DFT results

PET-OMat-S (machine-learned potential) predicts that orthorhombic magnesium silicon nitride (Pna21) (uniaxial strain ∥ [010]: +2.4%) (remark: without LO-TO splitting) has a highest zone-center phonon frequency of 928 cm-1. Experiment gives unstrained MgSiN2 (wurtzite-derived orthorhombic, Pna21) a highest zone-centre phonon of 1026 cm⁻¹ (powder, Raman).
PET-OMat-S (machine-learned potential) predicts that orthorhombic Ga2InBSb4 (Pmm2) has a volume of 28.3 Å³/atom.
PET-OMat-S (machine-learned potential) gives tetragonal AlGa4As5 (I-4) a formation energy of -0.36 eV/atom.
PBEsol predicts that orthorhombic AlInPAs (Pmm2) has a volume of 24.0 Å³/atom.
MACE-MPA-0 (machine-learned potential) predicts that trigonal Pb2Sn3Si (P3m1) has an elastic constant C44 of 8.91 GPa, a Poisson's ratio (Hill average) of 0.366, a longitudinal speed of sound in a polycrystal of 2.818 km/s, a transverse speed of sound in a polycrystal of 1.296 km/s and an elastic Debye temperature of 132.9 K.
PBE+U gives NaMnGaF6 (P-31c) a volume of 12.8 Å³/atom.
PET-MAD-S 1.6 (machine-learned potential) gives β-quartz silica (biaxial ε∥ = +2%, (11-20) plane) an energy relative to the unstrained cell of 7.079 meV/atom and a mean in-plane stress, positive in tension of 4.149 GPa.
PBEsol predicts that cubic Cu2Mg (Fd-3m) has a lowest optical phonon at the zone centre (negative if imaginary) of 111.9 cm⁻¹.